DFT results

| compound | space group | case | functional | calculated band gap [eV] | measured |
|---|---|---|---|---|---|
| LaNbO4 | I41/a | (001) surface, 14.7 Å film | r2SCAN | 4.32 | LaNbO4 (C2/c): optical gap = 4.35 eV (from a fit that allows for excitons, at an unstated temperature, by diffuse reflectance, on a powder) |